{"formula": "GeSSe", "sg": "No. 9", "xc": "DFT-PBEsol", "εs": 10.4}
{"formula": "Ge₃Te₄", "sg": "No. 166", "xc": "vdW-DF3-opt1", "mean atomic volume [A^3/atom]": 27.1}
{"formula": "cesium indium chloride Cs₂InCl₅", "sg": "No. 107", "xc": "DFT-PBEsol", "Voigt–Reuss–Hill shear modulus [GPa]": 4.12, "Young's modulus (Voigt–Reuss–Hill average) [GPa]": 10.89, "c11 [GPa]": 14.76, "c12 [GPa]": 7.05, "c13 [GPa]": 8.48}
{"formula": "Au2AgCu", "sg": "P4/mmm", "xc": "DFT-PBEsol", "mean atomic volume [A^3/atom]": 15.5}
{"formula": "Mo-Pt compound MoPt₂", "sg": "No. 139", "xc": "DFT-r2SCAN", "lowest zone-centre optic mode frequency (negative when imaginary) [cm⁻¹]": 71.60}
{"formula": "In₂BPSb₂", "sg": "No. 119", "xc": "DFT-r2SCAN", "ρ [g/cc]": 5.492, "average nearest-neighbor distance [Å]": 2.474, "unit-cell parameter a [Å]": 4.119, "cell length c [Å]": 18.36, "average B-site bond length (4 nearest neighbors) [Å]": 2.402}
{"formula": "ordered ZnGe₀.₅Si₀.₅SbAs", "sg": "No. 5", "xc": "DFT (LDA)", "formation energy [eV per atom]": -0.03}
{"formula": "scandium bismuth sulfide ScBiS₂", "sg": "No. 15", "case": "uniaxially strained by -2.4% along [010], zero transverse strain", "xc": "DFT-r2SCAN", "theoretical band gap Eg [eV]": 0.00}
{"formula": "calcium manganese rhodium phosphide CaMnRhP₂", "sg": "No. 119", "xc": "DFT-PBEsol", "density of electronic states g(E) within roughly 0.2 eV on either side of the Fermi level [states/eV per atom]": 0.431, "Voigt–Reuss–Hill shear modulus [GPa]": 88.45, "Young's modulus (Voigt–Reuss–Hill average) [GPa]": 212.5, "c11 [GPa]": 283.6, "c12 [GPa]": 95.56, "c13 [GPa]": 60.68}
{"formula": "Si", "sg": "P21/m", "case": "at 2 GPa", "xc": "rVV10", "mean atomic volume [A^3/atom]": 20.8, "observed": "Si (Fd-3m) at ambient pressure: volume 20.02 Å³/atom (diffraction)"}
{"formula": "Ti₂PtS₂Se₄", "sg": "No. 156", "case": "same cell size and shape as Sn₂PtS₂Se₄", "xc": "rVV10", "density of electronic states g(E) within roughly 0.2 eV on either side of the Fermi level [states/eV per atom]": 0.514}
{"formula": "ordered ScAs₀.₇₅Sb₀.₂₅", "sg": "No. 65", "xc": "DFT-PBEsol", "unit-cell parameter a [Å]": 7.824, "lattice parameter b [Å]": 11.04, "cell length c [Å]": 3.889, "ρ [g/cc]": 5.205, "average nearest-neighbor distance [Å]": 2.721}
{"formula": "tin bromide SnBr₂", "sg": "No. 12", "xc": "RS-DDH+SOC", "theoretical band gap Eg [eV]": 2.62, "observed": "SnBr2 (Pnma): band gap 3.4 eV (powder, 300 K, diffuse reflectance)"}
{"formula": "Ru-Rh-Al compound Ru₂Rh₃Al₅", "sg": "No. 123", "xc": "MACE-MPA-0 (machine-learned potential)", "Voigt–Reuss–Hill shear modulus [GPa]": 127.2, "Young's modulus (Voigt–Reuss–Hill average) [GPa]": 315.4, "c11 [GPa]": 378.2, "c12 [GPa]": 117.4, "c13 [GPa]": 109.0, "c33 [GPa]": 391.6}
{"formula": "magnesium ruthenium gallium germanide Mg₃RuGa₃Ge₂", "sg": "No. 189", "xc": "rVV10", "formation energy [eV per atom]": -0.15}
{"formula": "Hf-V-Rh compound Hf₂VRh₉", "sg": "No. 164", "xc": "HISS", "mean atomic volume [A^3/atom]": 14.2}
{"formula": "strontium bismuth oxide SrBi₂O₆", "sg": "No. 162", "case": "+1.5% isotropic strain within the (101̄0) plane", "xc": "r2SCAN+SOC", "mean atomic volume [A^3/atom]": 16.3, "observed": "unstrained SrBi2O6 (P-31m): volume 15.77 Å³/atom (diffraction)"}
{"formula": "Ta-Ni-Al compound TaNiAl₂", "sg": "No. 123", "xc": "DFT-HSE06", "c13 [GPa]": 127.2, "c33 [GPa]": 230.2, "c44 [GPa]": 125.3, "isotropic Poisson ratio (VRH)": 0.274, "speed of sound (longitudinal, polycrystalline) [km s⁻¹]": 5.808, "polycrystalline transverse sound velocity [km s⁻¹]": 3.243}
{"formula": "VF₂Cl₂", "sg": "No. 13", "case": "pressurized to 6 GPa", "xc": "HSE06+D3(BJ)", "maximum atom-resolved spin moment [μB]": 1.023}
{"formula": "calcium tin sulfide CaSn₂S₃", "sg": "No. 139", "xc": "DFT (LDA)", "remark": "without LO-TO splitting", "highest optical phonon frequency at Γ [cm⁻¹]": 228}
{"formula": "CdBeSSe", "sg": "No. 115", "xc": "DFT-r2SCAN", "hole effective mass mh* harmonically averaged over directions [m_e]": 0.417}
{"formula": "Sn₂TiS₂Se₄", "sg": "No. 164", "case": "+1.5% isotropic strain within the (0001) plane", "xc": "r2SCAN+D3(BJ)", "strain perpendicular to the (0001) plane [%]": -1.050}
{"formula": "Cd3HgZn2Te3Se3", "sg": "Cm", "xc": "PBEsol+D3(BJ)", "remark": "doubtful: it includes the strain energy of another functional's geometry", "E_mix (ref. Cd₃HgZn₂Te₆ and Cd₃HgZn₂Se₆, both Cm) [meV/atom]": 9.867}
{"formula": "AgNCO", "sg": "No. 11", "xc": "rev-vdW-DF2", "mean atomic volume [A^3/atom]": 14.9, "observed": "volume 14.89 Å³/atom (diffraction)"}